Computed values

[DFT (r2SCAN)] moncheite (platinum ditelluride), -1% uniaxial deformation along [11-20]: average DOS within approximately ±0.2 eV of the Fermi level = 0.373 states/eV per atom, Fermi-surface average of vF = 5.058 10⁵ m/s, strain energy Es = 0.820 meV per atom, tension-positive uniaxial stress = -1.044 GPa
[DFT-PBEsol] BaCaZnBiAs in Cmc21: E_form = -0.9 eV/atom
[r2SCAN+rVV10] ordered Hf0.5Zr1.5Zn in P4mm, tetragonal: average DOS within approximately ±0.2 eV of the Fermi level = 0.837 states/eV per atom
[DFT-PBEsol] intermetallic Ti6Mn3Al2Tl in Cmmm, orthorhombic, at the lattice parameters of Ti6Mn3TlIn2: frequency of the lowest Γ-point optical mode (negative values denote imaginary frequencies) = 91.23 cm^-1
[r2SCAN+rVV10] intermetallic YZn3Cu2 in Cmmm, orthorhombic: E_form = -0.3 eV/atom
[LAK] MgGaAlSe3Te in P1, triclinic: computed Eg = 2.5 eV
[DFT (r2SCAN)] SrCu2SiSSe3 in P1, triclinic: frequency of the lowest Γ-point optical mode (negative values denote imaginary frequencies) = 42.25 cm^-1
[hybrid DFT (HSE06)] intermetallic Rh3Sn in Pm-3m, cubic: average DOS within approximately ±0.2 eV of the Fermi level = 0.549 states/eV per atom, Fermi-surface average of vF = 5.194 10⁵ m/s
[DFT (r2SCAN)] palladium monosilicide in Cmcm, orthorhombic: average DOS within approximately ±0.2 eV of the Fermi level = 0.278 states/eV per atom, Fermi-surface average of vF = 5.708 10⁵ m/s, direction-averaged ωp = 4.238 eV, ρ × λ (directional average) = 19.25 10⁻¹⁶ Ω m²
[DFT (r2SCAN)] intermetallic TiPtIn in P63/mmc, hexagonal: E_form = -0.7 eV/atom
[DFT-PBEsol] ScGaAl2O6 (scandium gallium aluminum oxide) in R3m, rhombohedral: Debye temperature derived from elastic moduli = 697.5 K
[hybrid DFT (HSE06)] LuAl2Si2 (lutetium aluminum silicide) in P-3m1, trigonal, under biaxial strain of +0.8% in the (0001) plane: computed Eg = 0.0 eV
[MS-B86bl] hexagonal close-packed magnesium metal, -2.4% uniaxial deformation along [11-20]: V/N = 23 Å³ per atom [observed: unstrained Mg (P63/mmc): volume = 23.79 Å³/atom (diffraction)]
[hybrid DFT (HSE06)] 3C-silicon carbide, shear strain of +1.5% between the [110] and [001] directions: computed Eg = 2.2 eV [observed: unstrained SiC (cubic, F-43m): band gap = 2.39 eV (300 K)]
[PET-OMAD-S (machine-learned potential)] Ba2SrAg in P4mm: V/N = 43 Å³ per atom
[HSE06+D3] TePCl in P3m1, trigonal: cell length a = 3.742 Å, cell parameter along the c axis = 6.083 Å, ρ = 4.366 g/cm3, average nearest-neighbor distance = 2.647 Å, mean interatomic distance between phosphorus and its 6 nearest neighbouring atoms = 2.652 Å
[SevenNet-l3i5+D3(BJ) (machine-learned potential)] BaGeAs2O8 in C2/m, monoclinic, under biaxial strain of +0.5% in the (001) plane: strain energy Es = 0.363 meV per atom, average of the two in-plane principal stresses (tension taken as positive) = 0.809 GPa
[MS1] Si3P4 in Fd-3m, cubic: E_form = 0.0 eV/atom
[DFT (r2SCAN)] cadmium gallium selenide in P-42m, tetragonal (remark: without LO-TO splitting): maximum zone-center phonon frequency (no LO-TO splitting) = 268 cm^-1 [observed: CdGa2Se4 (I-4): highest zone-centre phonon = 257 cm⁻¹ (single crystal, room-temperature Raman)]
[DFT-PBEsol] PbCd3Se2S2 in C2, monoclinic, shear strain of +3% between the [001] and [010] directions: computed Eg = 1.4 eV
[PBEsol+D3] zinc-blende GaN in F-43m, +1.5% uniaxial strain along [111]: computed Eg = 1.6 eV [observed: unstrained GaN (zincblende, F-43m): band gap = 3.28 eV (0 K)]
[MACE-MPA-0 (machine-learned potential)] BaSb2As2O11 in R-3m, rhombohedral: bulk modulus K = 77 GPa
[PET-MAD-S 1.6 (machine-learned potential)] ordered Mo0.4W0.6N in P-6m2, hexagonal: V/N = 10 Å³ per atom
[vdW-DF3-opt1] Sr2Ir2GaSi (strontium iridium gallium silicide) in P4mm, tetragonal: V/N = 22 Å³ per atom
[HSE06+BSE] fluorite-type silicon dioxide: refractive index at 589 nm including excitonic effects = 2.066 [observed: SiO2 (quartz): refractive index = 1.544 (at 589 nm, uniaxial crystal)]
[DFT-PBEsol] AuCuAl2Se4 in I-4 (remark: without LO-TO splitting): maximum zone-center phonon frequency (no LO-TO splitting) = 361 cm^-1
[DFT (r2SCAN)] In3P2 in R-3m, on the lattice of In3As2: average DOS within approximately ±0.2 eV of the Fermi level = 0.257 states/eV per atom
[DFT (r2SCAN)] TaZr2TiN4 (tantalum zirconium titanium nitride) in Cmmm, orthorhombic: E_form = -1.7 eV/atom
[N12] ordered Ge1.5Si1.5C in Pmm2, orthorhombic, 1.5 GPa: average DOS within approximately ±0.2 eV of the Fermi level = 0.059 states/eV per atom
[WC] SrIr2As2 in I4/mmm, on the lattice of SrNi2As2: computed Eg = 0.0 eV
[AM05] BaAl2Te4 (barium aluminum telluride) in Cccm, orthorhombic (remark: doubtful: it includes the strain energy of another functional's geometry): E_form = -0.9 eV/atom
[DFT (LDA)] CsLiSe (cesium lithium selenide) in P4/nmm, tetragonal (remark: doubtful): electron effective mass m* = 0.57 m_0